Computed values

r2SCAN gives orthorhombic NbPd<sub>4</sub>Pt (Cmmm) a mean atomic volume of 15.3 Å^3/atom.

r2SCAN predicts that tetragonal La<sub>2</sub>Pd<sub>5</sub>Zn (I4mm) has a mean atomic volume of 20.2 Å^3/atom.

r2SCAN+rVV10 predicts that rhombohedral GdRbSeTe (R3m) has a mean atomic volume of 33.9 Å^3/atom.

r2SCAN gives trigonal F<sub>6</sub>MgPd (P-31c) a mean atomic volume of 11.7 Å^3/atom. In the lab, F6MgPd (R-3) shows a volume of 12.06 Å³/atom (diffraction).

r2SCAN predicts that Ba5Sr (Cmmm) has a mean atomic volume of 64.8 Å^3/atom.

r2SCAN+rVV10 predicts that orthorhombic CaLaSb<sub>4</sub> (Cmmm) has a mean atomic volume of 32.7 Å^3/atom.

r2SCAN gives BaRhSnGe (P4/nmm) a mean atomic volume of 27.1 Å^3/atom.

r2SCAN+U gives triclinic MnO<sub>24</sub>P<sub>6</sub>Sb<sub>3</sub> (P1) a mean atomic volume of 13.0 Å^3/atom.

r2SCAN predicts that cubic AlNiP (F-43m) has a mean atomic volume of 13.3 Å^3/atom.

r2SCAN gives trigonal Cl<sub>2</sub>F<sub>6</sub>K<sub>3</sub>Ta (P-3m1) a mean atomic volume of 20.1 Å^3/atom.

r2SCAN predicts that hexagonal Al<sub>3</sub>Be<sub>2</sub>Hf<sub>3</sub>Ni (P-62m) has a mean atomic volume of 15.1 Å^3/atom.

r2SCAN gives Ti5VSb2 (P-4m2) a mean atomic volume of 17.3 Å^3/atom.

r2SCAN gives Li4PbPtO6 (C2) a mean atomic volume of 10.2 Å^3/atom.

r2SCAN predicts that tetragonal CoMnNi<sub>2</sub> (P4/mmm) has a mean atomic volume of 11.4 Å^3/atom.

r2SCAN predicts that rhombohedral GaO<sub>4</sub>ScZn (R3m) has a mean atomic volume of 11.3 Å^3/atom.

r2SCAN predicts that Zn3(PO4)2 (P-1) has a mean atomic volume of 11.2 Å^3/atom. Experimentally, Zn3(PO4)2 (C2/c) has a volume of 12.80 Å³/atom (diffraction).

r2SCAN gives orthorhombic AuPt<sub>3</sub>Th<sub>4</sub> (Imm2) a mean atomic volume of 25.2 Å^3/atom.

r2SCAN gives AgBiCdF6 (P-6) a mean atomic volume of 13.1 Å^3/atom.

r2SCAN+rVV10 gives rhombohedral At<sub>4</sub>Ba<sub>8</sub>BiSb<sub>3</sub> (R-3m) a mean atomic volume of 46.8 Å^3/atom.

r2SCAN+rVV10 predicts that monoclinic Cl<sub>6</sub>Pb<sub>2</sub>Pt (P2<sub>1</sub>/c) has a mean atomic volume of 25.2 Å^3/atom.

r2SCAN+rVV10 gives monoclinic C<sub>16</sub>H<sub>8</sub>Br<sub>2</sub>O<sub>4</sub> (C2/c) a mean atomic volume of 11.4 Å^3/atom.

r2SCAN predicts that Ta4Nb5Rh (P4/mmm) has a mean atomic volume of 17.6 Å^3/atom.

r2SCAN+rVV10 predicts that trigonal B<sub>2</sub>Cl<sub>8</sub>CsNa (P-3) has a mean atomic volume of 24.4 Å^3/atom.

r2SCAN predicts that trigonal AcIrO<sub>6</sub>Pd (P-31c) has a mean atomic volume of 14.2 Å^3/atom.